First-principles data

| crystal | symmetry | case | theory | remark | result | measured |
|---|---|---|---|---|---|---|
| C₈H₂₀Cl₄Se₂Sn | P2₁/c | - | r2SCAN+D3(BJ) | - | atomic volume 11.7 Å3/atom | volume = 11.92 Å³/atom (120 K, diffraction) |
| Ni3 Sn4 | C2/m | [001]–[010] shear strain: +4.5% | DFT (r2SCAN) | - | average nearest-neighbor distance 2.567 angstrom; shortest Ni–neighbor distance in the first coordination shell 2.534 angstrom; maximum distance from Ni to its first-shell neighbors 2.748 angstrom | - |
| n-butane (C₄H₁₀) | - | -3.6% (001) biaxial strain | DFT (LDA) | - | theoretical direct band gap 6.489 eV | - |
| δ-GaSe | P63mc | +3% shear strain between [1-100] and [11-20] | DFT (LDA) | - | theoretical direct band gap 0.714 eV | GaSe (P63mc): band gap = 2.3 eV (film, 3 layers, 77 K, scanning tunnelling spectroscopy) |
| Ni6Ga2In | C2/m | - | HSEsol | - | theoretical bandgap 0.00 eV | - |
| LuF3 | P63/mmc | - | DFT-PBEsol | - | atomic volume 11.0 Å3/atom | - |
| C₂₈H₂₀N₂O₂S₂ | P2₁/c | under 1.5 GPa pressure | HSE06+D3(BJ) | - | theoretical bandgap 1.70 eV | - |
| C5 Fe1 O5 | C2/c | +2% equibiaxial strain in (001), other strain components zero | r2SCAN+rVV10 | doubtful | direction-averaged hole mass m_h (harmonic mean) 6.604 m₀ | - |
| WNi7 | Fm-3m | +2.4% uniaxial strain along [111] | DFT-PBEsol | - | a-axis lattice constant 7.089 angstrom; density ρ 11.10 g/cm3; average nearest-neighbor distance 2.482 angstrom; shortest W–neighbor distance in the first coordination shell 2.482 angstrom; maximum distance from W to its first-shell neighbors 2.531 angstrom; mean ε_trans -0.542 % | - |
| Ag1 Pt1 Sr2 | R3m | - | PET-MAD-S 1.6 (machine-learned potential) | - | formation energy -0.50 eV atom⁻¹ | - |
| As4 B3 Bi2 Ga3 | P3m1 | - | PET-OMAD-S (machine-learned potential) | - | formation energy 0.19 eV atom⁻¹ | - |
| As2 Ga5 N3 | Cm | - | SOGGA | - | density of states within about 0.2 eV of the Fermi energy 0.060 states/eV per atom | - |